NaCl-type LaTe was studied in optB88-vdW, where its density of states within about 0.4 eV of the Fermi level equals 0.570 states/eV per atom. C2Ru (Pmmn) (on the lattice of RuB2) was studied in DFT (PBE), where its density of states within about 0.4 eV of the Fermi level equals 0.413 states/eV per atom. ordered Sr0.25Ca0.75 (Pm-3m) was studied in DFT (PBEsol), where its density of states within about 0.4 eV of the Fermi level equals 1.236 states/eV per atom, its shear modulus (Hill average) equals 7.42 GPa, its Young's modulus (Hill average) equals 19.28 GPa, its highest zone-centre vibration of the computed cell equals 154.3 cm⁻¹, its energy of mixing from Ca and Sr in the Fm-3m structure equals 12.90 meV/atom and its Poisson's ratio (Hill average) equals 0.299. Al2CoRu (P4/mmm) (2 + 2 superlattice) was studied in DFT (PBE), where its density of states within about 0.4 eV of the Fermi level equals 0.579 states/eV per atom. AgIr3 (Pm-3m) was studied in DFT (PBEsol), where its density of states within about 0.4 eV of the Fermi level equals 1.429 states/eV per atom, its shear modulus (Hill average) equals 117.6 GPa, its Young's modulus (Hill average) equals 312.0 GPa, its highest zone-centre vibration of the computed cell equals 216.6 cm⁻¹, its energy of mixing from Ir and Ag in the Fm-3m structure equals 475.1 meV/atom and its Poisson's ratio (Hill average) equals 0.327. C2HfNb (P4/mmm) (1 + 1 superlattice) was studied in DFT (PBEsol), where its density of states within about 0.4 eV of the Fermi level equals 0.292 states/eV per atom, its shear modulus (Hill average) equals 212.3 GPa, its Young's modulus (Hill average) equals 510.1 GPa, its Drude plasma energy (mean over directions) equals 6.089 eV, its Drude plasma energy (in the basal plane) equals 5.887 eV and its Drude plasma energy (along c) equals 6.474 eV. Within LAK, AgAu3Mg4Sb4 (P-43m) is found to have a density of states within about 0.4 eV of the Fermi level of 0.104 states/eV per atom. In (Fm-3m) was studied in DFT (r2SCAN), where its density of states within about 0.4 eV of the Fermi level equals 0.441 states/eV per atom. Within DFT (r2SCAN), IrRh3 (Pm-3m) is found to have a density of states within about 0.4 eV of the Fermi level of 1.240 states/eV per atom and an energy of mixing from Ir and Rh in the Fm-3m structure of -11.47 meV/atom. Within DFT (PBEsol), beta-AlNi is found to have a density of states within about 0.4 eV of the Fermi level of 0.425 states/eV per atom, a shear modulus (Hill average) of 79.21 GPa, a Young's modulus (Hill average) of 206.2 GPa, an elastic constant C11 of 224.1 GPa, an elastic constant C12 of 147.5 GPa and an elastic constant C44 of 128.3 GPa. Measurements on it find a shear modulus of 71.5 GPa (B2, 298 K), a Young's modulus of 206 GPa (B2), a C11 of 199 GPa, a C12 of 143 GPa (B2, single crystal, 298 K) and a C44 of 112.1 GPa (single crystal). TiVRu2 (Fm-3m) was studied in DFT (PBE) (remark: doubtful), where its density of states within about 0.4 eV of the Fermi level equals 0.950 states/eV per atom. Within DFT (PBE), OsRuSi2 (P4/mmm) is found to have a density of states within about 0.4 eV of the Fermi level of 0.153 states/eV per atom. AsPdSe (P213) was studied in DFT (PBEsol), where its density of states within about 0.4 eV of the Fermi level equals 0.434 states/eV per atom, its shear modulus (Hill average) equals 41.39 GPa, its Young's modulus (Hill average) equals 110.8 GPa, its elastic constant C11 equals 189.2 GPa, its elastic constant C12 equals 77.81 GPa and its elastic constant C44 equals 33.88 GPa. AuCu3-type LaSn3 was studied in WC+SOC, where its density of states within about 0.4 eV of the Fermi level equals 0.562 states/eV per atom. AlB2-type B2Nb (P6/mmm) was studied in vdW-DF-C09 (remark: doubtful), where its density of states within about 0.4 eV of the Fermi level equals 0.322 states/eV per atom. Ga4Sr (Fmmm) was studied in DFT (PBE), where its density of states within about 0.4 eV of the Fermi level equals 0.267 states/eV per atom.